Simulation summary

Cu8P in I4/mmm by r²SCAN => volume 11.6 Å^3/atom
Na₂Ca(CO₃)₂ in P1, triclinic by r²SCAN => volume 12.1 Å^3/atom [experiment: Na2Ca(CO3)2 (Pbca): volume = 12.20 Å³/atom (296 K, diffraction)]
ThPb in Fm3̄m, cubic by r²SCAN => volume 34.0 Å^3/atom [experiment: ThPb (I41/amd): volume = 29.15 Å³/atom (diffraction)]
tetragonal barium tungstate by HSE06 => volume 17.0 Å^3/atom